Calculated properties

Formula	Symmetry	Case	Functional	Remark	Result	experiment
LaPr3Ga4O12	Pm	-	DFT-r2SCAN	4f moments left out	magnetic moment per atom 0.0 μ_B/atom	-
trigonal Ga1 O3 Si1	P-31m	-	DFT-r2SCAN	-	ΔHf -2.5 eV/atom	-
orthorhombic Ge1 Pt1 Sm1	Pnma	-	DFT-r2SCAN	-	superconducting gap variation over the Fermi surface (r2SCAN) 47 %; ξ0 (clean limit, r2SCAN) 239 nm; intrinsic London penetration depth calculated with r²SCAN 66 nm; λep⟨(ħω)²⟩ with the r²SCAN functional 87 meV²; logarithmically averaged phonon energy ħω_log 10.4 meV	-
La2BiO2	I4/mmm	-	DFT-r2SCAN	-	computed bandgap 0.0 eV	-
tetragonal Ag2 Ge1 Te4 Zn1	I-4	wavelength: 1150, thickness: 1500, diameter: 30, bias: 3, gap: HSE06, bands: hse06, hole mobility: 120	a photodiode's simulation (drift-diffusion from r2SCAN and HSE06, with an input set by hand)	with an input set by hand	photodiode 3 dB bandwidth 22.73 GHz; QE at 1150 nm 98 %; bandwidth-efficiency product 22.28 GHz; saturation current density J_sat 2937.7 A/cm²	-
orthorhombic Ba2 N2 Ni3	Aea2	-	DFT-r2SCAN	-	root mean square Fermi velocity 3.08 10⁵ m/s; plasma energy along the a direction 1.22 eV; ωp,b 0.65 eV; intraband plasma frequency for c-axis polarisation 3.43 eV	-
spinel BeP2N4	-	-	DD-RSH-CAM	-	computed bandgap 5.8 eV	-
hexagonal B4 Hf1 Mg1	P6/mmm	-	phonons alone in r2SCAN, at 300 K	-	mean free path of conduction electrons at 300 K with the r2SCAN meta-GGA 28.3 nm	-
orthorhombic Co3 Ga2 Mn3	Pmmm	(001) surface	DFT-r2SCAN	-	surface energy σ 1.8 J/m²	-
rhombohedral ordered ZnTe0.25S0.75	R3m	temperature: 300, grain: 20, mass of: Te, mass: 65.0	Boltzmann equation in r2SCAN+rVV10, with Te's mass set to 65	-	wave-like tunneling fraction of the lattice thermal conductivity at 300 K from the Boltzmann transport equation in r2SCAN with the mass of one element altered 2.00 %; Γ_4ph/Γ_total of heat-carrying phonons at 300 K (r2SCAN, BTE, mass of one element changed) 17.0 %; phonon MFP at 50% κL accumulation at 300 K from the r2SCAN BTE with the atomic mass of one element modified 203.9 nm; κph,a (300 K, r2SCAN BTE, modified mass for one atomic species) 15.08 W m⁻¹ K⁻¹; b-axis lattice thermal conductivity at 300 K (BTE, r2SCAN) with the atomic mass of one element changed 15.08 W m⁻¹ K⁻¹; c-axis lattice thermal conductivity at 300 K from the Boltzmann transport equation in r2SCAN with the atomic mass of one element altered 13.06 W m⁻¹ K⁻¹	-
monoclinic ordered Mg0.8Zn0.2Se	P2_1	temperature: 300, grain: 20	DFT-HSE06	-	κL,c (300 K, BTE, HSE06) 11.01 W m⁻¹ K⁻¹	-
monoclinic Fe5 O8 Si1	P2_1/c	-	Meep, on r2SCAN+U with the gap of HSE06	-	wire grid polarizer contrast ratio at 248 nm 11.1 dB; transmission of the wire grid at 248 nm 63 %	-
orthorhombic Rb2 S5	P2_12_12_1	-	r2SCAN+rVV10	-	V/N 28 A^3/atom	volume = 28.90 Å³/atom (diffraction)
triclinic Ga2 Ge4 O11	P-1	-	r2SCAN+rVV10	-	shear modulus G 35 GPa; E-modulus 85 GPa	-
Rb2PdO2	Immm	(010) surface	DFT-r2SCAN	-	surface energy σ 0.8 J/m²	-
brownmillerite-type Sr2Fe2O5	Ima2	-	r2SCAN+U	-	magnetic moment per atom 0.0 μ_B/atom	-
ZrSi2O6	C2/c	-	HSE06, on the structure from r2SCAN	-	high-frequency dielectric constant (HSE06) 2.88	-
cubic Co1 Ga3 Sc1	Pm-3m	-	DFT-r2SCAN	-	V/N 15 A^3/atom	-
Y4ZrSi3	P-31m	(11-22) surface	DFT-r2SCAN	-	WF 3.3 eV	-
hexagonal Mo9 Se11	P6_3/m	-	DFT-r2SCAN	-	shear modulus G 16 GPa; E-modulus 43 GPa	-
orthorhombic Ba4 In1 O1	Cmcm	-	DFT-r2SCAN	-	hyperbolic bandwidth 0.00 eV; CIE 1976 a,b chroma 7; CIE 1976 lightness (L*) 71; color coordinate a* 1; b* 6; solar absorption efficiency of a flat surface 53 %	-
cubic Os3 Sn7	Im-3m	(111) surface	DFT-r2SCAN	-	WF 4.4 eV	-
CsSmGeSe4	P212121	-	r2SCAN+rVV10	4f moments left out	magnetic moment per atom 0.0 μ_B/atom	-
hexagonal B4 Hf1 V1	P6/mmm	(11-24) surface	DFT-r2SCAN	-	WF 4.3 eV	-